Zn3FeO4 (space group Pmn2_1) was studied in r2SCAN+U, where its maximum local magnetic moment equals 3.32 μ_B, its saturation magnetisation μ_0M_s equals 0.00 T and its energy advantage of parallel spin alignment over the best alternative arrangement equals -1 meV per magnetic atom. Within r2SCAN+rVV10, MnSbF9 (space group P-3) is found to have a maximum local magnetic moment of 2.26 μ_B, a saturation magnetisation μ_0M_s of 0.00 T and an energy advantage of parallel spin alignment over the best alternative arrangement of -1 meV per magnetic atom. K8HfNb7O24 (space group R3m) was studied in r²SCAN (remark: the magnetic order is undecided), where its maximum local magnetic moment equals 0.08 μ_B, its saturation magnetisation μ_0M_s equals 0.02 T, its abs(P(E_F)) equals 56 % and its energy advantage of parallel spin alignment over the best alternative arrangement equals 1 meV per magnetic atom. Within r2SCAN+U, BaNiAs2O7 (space group P-1) is found to have a maximum local magnetic moment of 1.71 μ_B, a saturation magnetisation μ_0M_s of 0.00 T and an energy advantage of parallel spin alignment over the best alternative arrangement of -3 meV per magnetic atom. LiSr5GdMg5O12 (space group P2_1/m) was studied in HSEsol (remark: the magnetic order is undecided), where its maximum local magnetic moment equals 6.88 μ_B, its saturation magnetisation μ_0M_s equals 0.27 T and its energy advantage of parallel spin alignment over the best alternative arrangement equals 0.0 meV per magnetic atom. GaTi32O16 (space group R3m) was studied in r²SCAN, where its maximum local magnetic moment equals 0.44 μ_B, its saturation magnetisation μ_0M_s equals 0.01 T, its abs(P(E_F)) equals 4 % and its energy advantage of parallel spin alignment over the best alternative arrangement equals 20 meV per magnetic atom. Within r2SCAN+U, SrV4O8 (space group C2/m) (remark: the magnetic order is undecided) is found to have a maximum local magnetic moment of 1.43 μ_B, a saturation magnetisation μ_0M_s of 0.39 T and an energy advantage of parallel spin alignment over the best alternative arrangement of 0.0 meV per magnetic atom. Ca7AgZn8O16 (space group Pm) was studied in r2SCANh, where its maximum local magnetic moment equals 0.40 μ_B, its saturation magnetisation μ_0M_s equals 0.00 T and its energy advantage of parallel spin alignment over the best alternative arrangement equals -5 meV per magnetic atom. Mn4FeB5 (space group Pnma) was studied in r²SCAN, where its maximum local magnetic moment equals 2.23 μ_B, its saturation magnetisation μ_0M_s equals 1.44 T, its abs(P(E_F)) equals 13 % and its energy advantage of parallel spin alignment over the best alternative arrangement equals 75 meV per magnetic atom. EuIn14SiTe8Se16 (space group P1) was studied in r2SCAN+rVV10 (remark: the magnetic order is undecided), where its maximum local magnetic moment equals 6.85 μ_B, its saturation magnetisation μ_0M_s equals 0.06 T and its energy advantage of parallel spin alignment over the best alternative arrangement equals 0.0 meV per magnetic atom. TiRe2O6 (space group Pbcn) was studied in r2SCAN+U, where its maximum local magnetic moment equals 0.46 μ_B, its saturation magnetisation μ_0M_s equals 0.00 T and its energy advantage of parallel spin alignment over the best alternative arrangement equals -52 meV per magnetic atom. In experiments on Ni2MnSb (Fm-3m), the saturation moment per atom is 0.8175 μB (low-temperature magnetization). Heusler Ni2MnSb was studied in r²SCAN, where its maximum local magnetic moment equals 3.86 μ_B, its saturation magnetisation μ_0M_s equals 0.92 T, its abs(P(E_F)) equals 20 % and its energy advantage of parallel spin alignment over the best alternative arrangement equals 8 meV per magnetic atom. Within r2SCAN+rVV10, KBaMgMn2As3 (space group P4/nmm) is found to have a maximum local magnetic moment of 4.00 μ_B, a saturation magnetisation μ_0M_s of 0.00 T and an energy advantage of parallel spin alignment over the best alternative arrangement of -413 meV per magnetic atom. Within r²SCAN, TlTi2OTe2 (space group P4/mmm) is found to have a maximum local magnetic moment of 0.67 μ_B, a saturation magnetisation μ_0M_s of 0.00 T, an abs(P(E_F)) of 0.00 % and an energy advantage of parallel spin alignment over the best alternative arrangement of -62 meV per magnetic atom. LiAg2CeF6 (space group Fm-3m) was studied in r2SCAN+U (remark: the magnetic order is undecided), where its maximum local magnetic moment equals 0.72 μ_B, its saturation magnetisation μ_0M_s equals 0.06 T, its abs(P(E_F)) equals 89 % and its energy advantage of parallel spin alignment over the best alternative arrangement equals 1 meV per magnetic atom. Y5MnSi3 (space group Pbcm) was studied in r²SCAN, where its maximum local magnetic moment equals 3.92 μ_B, its saturation magnetisation μ_0M_s equals 0.14 T, its abs(P(E_F)) equals 38 % and its energy advantage of parallel spin alignment over the best alternative arrangement equals 7 meV per magnetic atom.